ordered Zr0.25Ti0.75Ag in P4mm, #99 | PBEsol | resistivity ρ at 300 K 19 uOhm cm
AuLaS2 in P2_1/m, #11, +2.4% strain applied along the [100] axis | PBEsol | strain energy per atom 2.214 meV per atom | uniaxial stress (tension positive) 0.972 GPa
Al3B3P4As2 in P3m1, #156 | r²SCAN-L | electron effective mass 0.45 mₑ
Rh3Nb in Pm-3m, #221, under biaxial strain of +1.5% in the (110) plane | HSE06 | atomic volume 15 A^3/atom [experiment: unstrained Rh3Nb (Pm-3m): volume = 14.43 Å³/atom (diffraction)]
GeO2 in Ima2, #46, -1% strain applied along the [100] axis | PBEsol | atomic volume 19 A^3/atom [experiment: unstrained GeO2 (P42/mnm): volume = 9.23 Å³/atom (diffraction)]
CrVMoTaC2 in P4mm, #99 | MACE-MPA-0 (machine-learned potential) | B0 298 GPa
ZnNaRbS2 in C2/c, #15 | r²SCAN | low-frequency dielectric constant 9
Y3RuNi2 in P4/mmm | r²SCAN+rVV10 | atomic volume 19 A^3/atom